First-principles data

[PBEsol] MgAg6Cl8 (Fm-3m): computed band gap = 1.0 eV
[PBE] ZnMn2Te4 (Fd-3m), (111) in-plane biaxial strain of -0.75%: volume = 27 Å³/atom
[r2SCANh] wurtzite indium mononitride (P63mc): computed band gap = 0.7 eV [experiment: band gap 0.7 eV (approximate)]
[PBEsol] cubic double perovskite ScPb2SbO6: density = 8.484 g/cm³, mean distance to the nearest neighbour = 2.165 Å, lattice constant a = 8.093 Å, mean distance from the Sb site to its 6 nearest neighbours = 1.979 Å [experiment: a = 8.105 Å (double perovskite)]
[SevenNet-0 (machine-learned potential)] CaSrHf2O6 (P4/mmm) (remark: without LO-TO splitting): highest zone-center phonon = 798 cm-1
[r2SCAN] indium monoiodide (InI) (Cmcm), -0.8% [010] uniaxial strain: computed band gap = 1.5 eV
[PBEsol] CO2 (C2) (remark: without LO-TO splitting): highest zone-center phonon = 1291 cm-1 [experiment: CO2 (alpha-CO2 (cubic), Pa-3): highest zone-centre phonon 2344 cm⁻¹ (film, 65 K, infrared transmission spectroscopy)]
[PBE] B2 MnZn, (001) in-plane biaxial strain of -2.4%: density of states within about 0.4 eV of the Fermi level = 0.618 states/eV per atom, largest spin moment on one atom = 3.366 μB, energy relative to the unstrained cell = -0.036 meV/atom, mean in-plane stress, positive in tension = 0.082 GPa [experiment: unstrained Mn0.50Zn0.50 (alloy, β1, CsCl type, Pm-3m): ordered moment 3.4 μB (for Mn, canted, total Mn moment, neutron diffraction)]